Ti3C (R-3c) was studied in HSE06, where its heat of formation equals -0.5 eV per atom. Within HSE06, RuNi3Ge2 (P4mm, tetragonal) (remark: doubtful: it includes the strain energy of another functional's geometry) is found to have a heat of formation of -0.3 eV per atom. Within PBEsol, LaGeAl3 (I4mm, tetragonal) is found to have a heat of formation of -0.4 eV per atom. Hf3ZrPd6Ag2 (I4mm, tetragonal) was studied in PBEsol, where its heat of formation equals -0.7 eV per atom. Cu2AuAsSe4 (I-42m) was studied in MACE-MPA-0 (machine-learned potential), where its heat of formation equals -0.1 eV per atom. Within rMS-RPBEl, Hf4PbGeAs6 (I-42m, tetragonal) is found to have a heat of formation of -0.6 eV per atom. YSc3C2Te2 (P3m1, trigonal) was studied in SevenNet-0 (machine-learned potential), where its heat of formation equals -0.9 eV per atom. Experiment gives GaSb (F-43m) a formation enthalpy of -41.9 kJ/mol. gallium(III) antimonide (P42/mnm, tetragonal) was studied in HSE06 (remark: doubtful: it includes the strain energy of another functional's geometry), where its heat of formation equals -0.2 eV per atom. Within SCAN, K2SrSiO4 (I-42m, tetragonal) is found to have a heat of formation of -2.6 eV per atom. Ir4Sb4Se3S (R3) was studied in PBEsol, where its heat of formation equals -0.5 eV per atom. ZrPtSi (F-43m) was studied in RPA@r2SCAN, where its heat of formation equals -1.0 eV per atom. Within PBEsol, Ba5Ca3Cd2 (P1) is found to have a heat of formation of -0.1 eV per atom. Within SevenNet-l3i5 (machine-learned potential), Zn7S4TeSe2 (Cm, monoclinic) is found to have a heat of formation of -0.7 eV per atom. Within r2SCAN, Ta4ON (I-4m2, tetragonal) is found to have a heat of formation of -1.1 eV per atom. Ta4CO (C2/m, monoclinic) was studied in GAM (remark: doubtful: it includes the strain energy of another functional's geometry), where its heat of formation equals -0.4 eV per atom. NiRh2 (I4/mmm, tetragonal) was studied in PET-OMat-S (machine-learned potential), where its heat of formation equals 0.0 eV per atom. Within r2SCAN, Zr2SbS (R3m, rhombohedral) is found to have a heat of formation of -1.2 eV per atom. BaPt2Au4 (I4/mmm, tetragonal) was studied in vdW-DF-cx, where its heat of formation equals -0.3 eV per atom. Within rev-vdW-DF2, AsSeBr (P21/m, monoclinic) is found to have a heat of formation of -0.4 eV per atom. Within SCAN+rVV10, BaIr2P2 (I4/mmm) is found to have a heat of formation of -0.9 eV per atom. Within PBEsol, ZrRu4Si3 (P4/mmm, tetragonal) is found to have a heat of formation of -0.7 eV per atom. Within HSE06, BeZn2PbTe4 (P-42m, tetragonal) is found to have a heat of formation of -0.4 eV per atom. Lu2ZnTiO6 (R-3) was studied in HSE06, where its heat of formation equals -3.0 eV per atom. YRuRh2C (P4/mmm) was studied in LDA (remark: doubtful: it includes the strain energy of another functional's geometry), where its heat of formation equals -0.4 eV per atom. Y3ScO (Pm-3m) was studied in r2SCAN, where its heat of formation equals -1.2 eV per atom. Within HSE06, SrLa2Al2 (Cmmm) (remark: doubtful: it includes the strain energy of another functional's geometry) is found to have a heat of formation of -0.3 eV per atom. Within r2SCAN+rVV10, Fe8Co2AlSn (I4/mmm, tetragonal) (remark: doubtful: it includes the strain energy of another functional's geometry) is found to have a heat of formation of 0.0 eV per atom. BaZnGa2Al (I-4m2) was studied in HSE06, where its heat of formation equals -0.4 eV per atom. potassium hexafluoroosmate(V) (R-3, rhombohedral) was studied in PBEsol, where its heat of formation equals -2.2 eV per atom. Within MACE-MPA-0 (machine-learned potential), BaLaCu2Sn2 (P-3m1, trigonal) is found to have a heat of formation of -0.5 eV per atom. Zr2Pt2PbSi (R3m, rhombohedral) was studied in r2SCAN, where its heat of formation equals -1.0 eV per atom. Within LDA, Ca2RuN2 (I4/mmm, tetragonal) is found to have a heat of formation of -0.8 eV per atom.